Simulation summary

PBEsol+D3(BJ) run on SrCaMgTe3 (C2/c) finished: V/N = 30 Å^3/atom
PBEsol run on K3 Lu1 Nb2 O8 (P-3m1, trigonal) finished: frequency of the lowest Γ-point optical mode (negative values denote imaginary frequencies) = -27.20 cm⁻¹, orientationally averaged electronic relative permittivity εr,∞ = 3.326, directionally averaged long-wavelength refractive index = 1.824, birefringence (ne − no) = 0.030
MS2 run on ordered Cs1.5Rb0.5S (P-4m2, tetragonal), external pressure of 1 GPa finished: V/N = 41 Å^3/atom
r²SCAN+SOC run on Au1 In2 Ir1 (Pmmm, orthorhombic) finished: V/N = 18 Å^3/atom
PET-OMAD-S (machine-learned potential) run on Cl5 Rb2 S1 Ta1 (I4mm, tetragonal) finished: frequency of the lowest Γ-point optical mode (negative values denote imaginary frequencies) = 18.18 cm⁻¹
PBEsol run on Al1 Lu1 O8 Ta2 (P2/m, monoclinic) (remark: doubtful) finished: effective mass of electrons = 0.88 m_e
PBEsol run on Au1 Cu1 Sn1 (F-43m, cubic), keeping the CuInSn lattice finished: theoretical electronic band gap = 0.0 eV
HSE06 run on C1 Ga2 Re2 Y1 (P4/mmm, tetragonal) finished: theoretical electronic band gap = 0.0 eV
ωB97X run on Mg2 S3 Zn1 (Cc, monoclinic) finished: theoretical electronic band gap = 8.8 eV
r2SCAN run on B2 N1 P1 (P-4m2, tetragonal) finished: unit-cell edge length a = 2.904 Å, c lattice constant = 8.170 Å, density ρ = 3.210 g/cm³, mean NN distance = 1.751 Å
HSE06 run on InAlP2 (P-4m2), +1% biaxial strain in the (001) plane finished: theoretical electronic band gap = 2.4 eV [measured: In0.5Al0.5P (zincblende random alloy, F-43m): smallest direct gap 2.6 eV (film, low-temperature optical absorption)]
r2SCAN run on SrLa2Au (P4mm) (remark: doubtful) finished: average Fermi velocity = 2.503 10⁵ m/s